DFT results

* YV3O6 (yttrium vanadium oxide) (space group C2/m, #12): r²SCAN G 77 GPa, E-modulus 197 GPa
* Li18Cd11Sn9AsHS39 (space group P1, #1): r²SCAN G 15 GPa, E-modulus 40 GPa
* TiV2C2 (titanium vanadium carbide) (space group Immm, #71): r²SCAN G 149 GPa, E-modulus 363 GPa
* RbTbS2 (rubidium terbium sulfide) (space group R-3m, #166): r²SCAN G 29 GPa, E-modulus 72 GPa
* PbHf7O15 (lead hafnium oxide) (space group P2_1, #4): r²SCAN G 82 GPa, E-modulus 211 GPa
* SrRuO4 (space group I41/amd): r²SCAN G 18 GPa, E-modulus 50 GPa
* Rh-Pd-Ga compound RhPdGa (space group Pnma, #62): r²SCAN G 57 GPa, E-modulus 157 GPa
* Pt2SbTe3 (space group C2/m): r²SCAN G 28 GPa, E-modulus 71 GPa
* PbSnTe3 (lead tin telluride) (space group Pnma, #62): r²SCAN+rVV10 G 14 GPa, E-modulus 34 GPa
* Sc2WO6 (scandium tungsten oxide) (space group P321, #150): r²SCAN G 74 GPa, E-modulus 195 GPa
* Y8Bi7Te9 (yttrium bismuth telluride) (space group Pmm2, #25): r²SCAN+rVV10 G 34 GPa, E-modulus 86 GPa
* Sc-Fe-Al compound Sc2Fe3Al (space group R-3m, #166): r²SCAN G 71 GPa, E-modulus 174 GPa
* LaPdSe (lanthanum palladium selenide) (space group P4/nmm, #129): r²SCAN G 19 GPa, E-modulus 52 GPa
* Mn-Al-Pb compound Mn12Al14Pb3 (space group P4/mmm, #123): r²SCAN G 42 GPa, E-modulus 105 GPa
* ZnAlNS (space group Pca2_1, #29): r²SCAN G 66 GPa, E-modulus 168 GPa
* In3As5O12 (space group I-43m): r²SCAN G 38 GPa, E-modulus 98 GPa
* Ni-Cu-Au compound NiCu2Au5 (space group Pbam, #55): r²SCAN G 38 GPa, E-modulus 105 GPa
* W-Al compound WAl12 (space group Im-3, #204): r²SCAN G 64 GPa, E-modulus 158 GPa
* Ca3TeSe2 (space group Immm): r²SCAN+rVV10 G 33 GPa, E-modulus 81 GPa
* K2SbOF5 (space group P31): r²SCAN+rVV10 G 16 GPa, E-modulus 41 GPa
* SrYSi2Te6 (space group R3, #146): r²SCAN+rVV10 G 6 GPa, E-modulus 16 GPa
* Y2HfS5 (space group C2/c): r²SCAN G 27 GPa, E-modulus 71 GPa
* Y6N5 (yttrium nitride) (space group C2/m, #12): r²SCAN+rVV10 G 104 GPa, E-modulus 251 GPa
* dysprosium(III) oxide (Dy2O3) (space group P-3m1, #164): r²SCAN G 54 GPa, E-modulus 146 GPa [experimental value: Dy2O3 (Ia-3): Young's modulus 186 GPa (powder, sonic resonance); Dy2O3 (Mn2O3 type, Ia-3): shear modulus 64.4 GPa (polycrystal, 298 K, resonance)]